hybrid DFT (HSE06) gives AgInSnSe4 (I-4, No. 82) a computed least direct gap of 1.57 eV and a computed band gap with spin-orbit coupling of 1.44 eV. In experiments on AgInSnSe4 (tetragonal), the band gap is 0.94 eV. hybrid DFT (HSE06) predicts that Mg4TeSe3 (Pmn21, No. 31) has a computed least direct gap of 3.44 eV. hybrid DFT (HSE06) gives TlCu2TaS4 (Ama2) a computed least direct gap of 2.78 eV. r2SCAN0 gives BaHfSi3O9 (P-6c2, No. 188) a computed least direct gap of 7.74 eV, a density of 4.59 g/cm³ and an energy above competing phases of -21 meV/atom. hybrid DFT (HSE06) predicts that tristrontium magnesium disilicate (C2/c, No. 15) has a computed least direct gap of 6.62 eV, a computed band gap with spin-orbit coupling of 6.62 eV, a density of 4.36 g/cm³ and an energy above competing phases of 3 meV/atom. Experimentally, Sr3MgSi2O8 (monoclinic P21/a, P21/c) has a band gap of 5.96 eV (powder, diffuse reflectance spectroscopy). hybrid DFT (HSE06) gives Tl2MnGeTe4 (I-42m, No. 121) a computed least direct gap of 0.78 eV. hybrid DFT (HSE06) gives CdBeS2 (Pna21, No. 33) a computed least direct gap of 3.61 eV, a density of 4.04 g/cm³ and an energy above competing phases of 39 meV/atom. hybrid DFT (HSE06) gives Ca2BeAsP (Cmc21, No. 36) a computed least direct gap of 1.31 eV. r2SCAN0 gives Y11Al20MoO48 (F222, No. 22) a computed least direct gap of 3.78 eV, a density of 4.68 g/cm³ and an energy above competing phases of 17 meV/atom. r2SCANh predicts that ilmenite-type MgSnO3 (R-3) has a computed least direct gap of 4.69 eV, a density of 5.67 g/cm³ and an energy above competing phases of 11 meV/atom. r2SCANh predicts that sillenite Bi12GeO20 has a computed least direct gap of 4.00 eV, a computed band gap with spin-orbit coupling of 3.31 eV, a density of 9.16 g/cm³ and an energy above competing phases of -17 meV/atom. In the lab, it shows a band gap of 3.25 eV (photoconductivity) and a density of 9230 kg/m³ (cubic, single crystal). hybrid DFT (HSE06) gives Ca2BiScO6 (P21/c, No. 14) a computed least direct gap of 4.10 eV, a computed band gap with spin-orbit coupling of 3.95 eV, a density of 5.59 g/cm³ and an energy above competing phases of -20 meV/atom. r2SCAN+U+rVV10 gives MnSn2O6 (P42/mnm, No. 136) a computed least direct gap of 1.74 eV and a computed band gap with spin-orbit coupling of 1.38 eV. hybrid DFT (HSE06) gives post-perovskite magnesium metagermanate a computed least direct gap of 4.79 eV. Experiment gives MgGeO3 (Pbca) an optical gap of 5.68 eV (polycrystal, 295 K, diffuse reflectance). hybrid DFT (HSE06) gives AgZn2GaSe4 (I-42m) a computed least direct gap of 1.89 eV. hybrid DFT (HSE06) gives Ca2P2Se6 (P21/c, No. 14) a computed least direct gap of 3.19 eV. r2SCAN+U gives AgFe2Mo3O12 (P-1, No. 2) a computed least direct gap of 0.76 eV. hybrid DFT (HSE06) gives Al2GeS (I-42d, No. 122) a computed least direct gap of 2.13 eV, a computed band gap with spin-orbit coupling of 1.76 eV, a density of 3.00 g/cm³ and an energy above competing phases of 47 meV/atom. hybrid DFT (HSE06) predicts that PbSb4Te7 (P-3m1, No. 164) has a computed least direct gap of 0.35 eV and a computed band gap with spin-orbit coupling of 0.15 eV. hybrid DFT (HSE06) gives Rb2AgVSe4 (Fddd, No. 70) a computed least direct gap of 2.09 eV. hybrid DFT (HSE06) gives Rb2Bi4Se7 (P21/m) a computed least direct gap of 1.19 eV. hybrid DFT (HSE06) predicts that BaCaTi2O6 (I4mm, No. 107) has a computed least direct gap of 3.59 eV and a computed band gap with spin-orbit coupling of 3.59 eV. hybrid DFT (HSE06) predicts that cubic barium stannate has a computed least direct gap of 3.05 eV, a computed band gap with spin-orbit coupling of 2.61 eV, a density of 7.21 g/cm³ and an energy above competing phases of -27 meV/atom. Measurements on it find a smallest direct gap of 3.57 eV (cubic perovskite, single crystal, 300 K, STEM-EELS), a band gap of 3.0 eV (perovskite, approximate) and a density of 7.232 g/cm³ (perovskite type, X-ray cell volume). hybrid DFT (HSE06) predicts that keutschite (AgCu2AsS4) has a computed least direct gap of 1.20 eV and a computed band gap with spin-orbit coupling of 1.20 eV.